Simulation summary

DFT-PBE run on tin diselenide [No. 137], at the lattice parameters of ZrSe₂ finished: mean distance to the closest neighbouring atom = 2.649 Å, mean Sn-site bond distance (CN = 4) = 2.649 Å
DFT (LDA) run on HoB2 [P6/mmm], +1% biaxial strain in the (0001) plane finished: magnetic moment = 1.38 μB/atom [measured: HoB2 (P6/mmm): net moment = 3 μB/atom (in a field of 5 T, at 2 K, by magnetisation, on a single crystal)]
DFT-PBE run on low-temperature Mn₄Al₁₁, +2.4% biaxial strain parallel to (100) finished: volume = 14.5 Å³ per atom [measured: unstrained Mn4Al11 (P-1): volume = 14.45 Å³/atom (diffraction)]
PET-OMat-S (machine-learned potential) run on RbAgAu₆S₄ [No. 8], -1% uniaxial deformation along [010] finished: volume = 27.4 Å³ per atom
DFT (r2SCAN) run on manganese(II) bromide, freestanding sheet, biaxial strain ε∥ = +1.5% finished: E_vac − E_VBM = 6.63 eV
DFT-PBEsol run on BiRuO₃ [No. 160] finished: average DOS within approximately ±0.2 eV of the Fermi level = 0.668 states/eV per atom, spin polarization around the Fermi energy = -2.42 %, maximum local spin moment = 0.226 μ_B
DFT-PBEsol run on ordered Ge₀.₇₅Si₀.₂₅ [No. 12], -3% biaxial strain parallel to (001) finished: volume = 21.3 Å³ per atom
RPBE run on GeScSbS₄ [No. 119] finished: ΔEf = -0.69 eV/atom
DFT (LDA) run on zincite (zinc oxide), -1% uniaxial deformation along [11̄00] finished: hole effective mass (harmonic mean over directions) = 0.440 m₀, E_strain = 0.413 meV/atom, longitudinal stress in uniaxial tension (+) or compression (−) = -1.188 GPa [measured: unstrained ZnO (wurtzite, P63mc): hole mass = 0.59 m_e (single value)]
GFN1-xTB (tight binding) run on ordered WSe₁.₇₅S₀.₂₅ [No. 8], -3% biaxial strain parallel to (001) finished: hole effective mass (harmonic mean over directions) = 0.638 m₀, E_strain = 16.56 meV/atom, ⟨σ∥⟩ (tension positive) = -5.316 GPa
DFT-PBEsol run on Nb₇Co₆ [No. 166], +1% biaxial strain parallel to (0001) finished: volume = 14.0 Å³ per atom
PBE+D3 run on rocksalt calcium sulfide [No. 225], under biaxial strain of +1.5% in the (001) plane, other dimensions fixed finished: hole effective mass (harmonic mean over directions) = 0.504 m₀, E_strain = 4.618 meV/atom, ⟨σ∥⟩ (tension positive) = 2.060 GPa
LAK run on CoAg [P-3m1], on the lattice of CoCu finished: magnetic moment = 0.84 μB/atom
vdW-DF-C09 run on A15 Cr3Pt [Pm-3n], started as P42/mmc finished: average DOS within approximately ±0.2 eV of the Fermi level = 1.473 states/eV per atom
DFT-PBE run on K₆Cl₅Br [No. 65] (remark: doubtful: it includes the strain energy of another functional's geometry) finished: ΔEf = -1.88 eV/atom
vdW-DF run on HfSSe [P3m1], +1.5% biaxial strain in the (0001) plane, other dimensions held finished: computed energy band gap = 1.11 eV
MACE-MPA-0 (machine-learned potential) run on La2ScAlO6 [P4/mmm] finished: incompressibility = 177 GPa
PET-OMat-S (machine-learned potential) run on KLaTi₂O₆ [No. 123], +1.5% biaxial strain parallel to (100) finished: volume = 12.5 Å³ per atom
DFT-PBE run on K₄ZnAsP [No. 160], -1.5% uniaxial deformation along [112̄0] (remark: doubtful) finished: hole effective mass (harmonic mean over directions) = 2.256 m₀
WC run on ZrTa₂MoSi₈ [No. 21] finished: average DOS within approximately ±0.4 eV of the Fermi level = 0.367 states/eV per atom
DFT (r2SCAN) run on germanium dioxide [No. 20] finished: volume = 16.2 Å³ per atom [measured: GeO2 (P42/mnm): volume = 9.26 Å³/atom (diffraction)]
PET-OMat-S (machine-learned potential) run on Fe₂Pt₃Pd₃ [No. 115] finished: incompressibility = 172 GPa
DFT (r2SCAN) run on TiNbC₂ [No. 123] finished: average DOS within approximately ±0.2 eV of the Fermi level = 0.307 states/eV per atom, average Fermi velocity = 6.615 10⁵ m/s
DFT (r2SCAN) run on SbVC2, sheet finished: computed direct gap Eg,dir = 1.567 eV
DFT (r2SCAN) run on Ir2CoNiSi4 [Pm] (remark: doubtful) finished: average DOS within approximately ±0.2 eV of the Fermi level = 0.223 states/eV per atom
GLLB-SC run on wolframite-type scandium tantalate [No. 13], +1.6% biaxial strain parallel to (100) finished: computed direct gap Eg,dir = 6.837 eV
TPSS run on GeZrO₄ [No. 115] finished: electron effective mass = 0.24 m₀
GW (G0W0 from PBE) run on cubic BaTiO3 [Pm-3m] finished: computed direct gap Eg,dir = 3.169 eV [measured: band gap = 3.41 eV (thermal gap from high-temperature equilibrium conductivity (above 600 C), conductivity minimum vs PO2)]
PBE+D3(BJ) run on GaBNP [P-6m2], -0.5% biaxial strain in the (0001) plane finished: electron effective mass = 0.21 m₀
DFT (LDA) run on Ag₄HfSe₂S₂ [No. 113] finished: ΔEf = -0.46 eV/atom
DFT-PBEsol run on ordered Ga₀.₁₂₅Al₀.₈₇₅P [No. 6] finished: incompressibility = 87 GPa
SevenNet-0 (machine-learned potential) run on In3P2As [P3m1], +1% biaxial strain in the (0001) plane finished: E_strain = 1.725 meV/atom, ⟨σ∥⟩ (tension positive) = 0.974 GPa